First-principles data

monoclinic HSBr (space group P2$_{1}$) | r²SCAN+D4 | volume per atom: 20.6 Å³ per atom
monoclinic Na$_{3}$Mn$_{2}$Cl$_{5}$F$_{2}$ (space group C2/m) | r²SCAN+U | volume per atom: 21.4 Å³ per atom
rhombohedral La$_{2}$SnS (space group R$\bar{3}$m) | PBE | calculated band gap: 0.00 eV
orthorhombic La$_{3}$V$_{4}$O$_{12}$ (space group Pmmm) | PBE | formation energy per atom: -2.86 eV atom⁻¹
tetragonal ZnFe$_{2}$Se$_{4}$ (space group I$\bar{4}$) | r²SCAN+rVV10 | magnetization M: 0.00 μB/atom
cubic Cs$_{2}$TlVF$_{6}$ (space group Fm$\bar{3}$m) | r2SCAN | formation energy per atom: -2.98 eV atom⁻¹
cubic Hf$_{6}$Ir$_{7}$Al$_{16}$ (space group Fm$\bar{3}$m) | r2SCAN | volume per atom: 15.8 Å³ per atom
tetragonal YBi$_{2}$O$_{4}$Cl (space group P4/mmm) | r2SCAN | volume per atom: 16.7 Å³ per atom [observed: volume = 16.46 Å³/atom (diffraction)]
orthorhombic LiB$_{6}$C (space group Amm2) | PBE | formation energy per atom: -0.18 eV atom⁻¹
tetragonal CaLaMnO$_{4}$ (space group I4mm) | r²SCAN+U | formation energy per atom: -3.03 eV atom⁻¹
rhombohedral ordered Cs$_{0.5}$K$_{0.5}$SrCl$_{3}$ (space group R3) | r²SCAN+rVV10 | calculated band gap: 5.83 eV
orthorhombic AcMnO$_{3}$ (space group Imma) | r²SCAN+U | max. atomic moment: 3.54 μ_B | volume magnetization μ$_{0M}$: 0.74 T | magnitude of the spin polarization at the Fermi level: 100 % | energy by which FM order is favored over the best competing order: 118 meV per magnetic atom
cubic Cs$_{2}$AgAlF$_{6}$ (space group Fm$\bar{3}$m) | r²SCAN0 | magnetization M: 0.00 μB/atom
FeMoO4Br (space group Imm2) | r²SCAN+U+rVV10 | formation energy per atom: -1.57 eV atom⁻¹
monoclinic C$_{6}$P$_{2}$O$_{5}$ (space group C2) | r²SCAN+rVV10 | magnetization M: 0.00 μB/atom
rhombohedral Mn$_{3}$Ti$_{3}$O$_{8}$ (space group R$\bar{3}$m) | r2SCAN | formation energy per atom: -2.69 eV atom⁻¹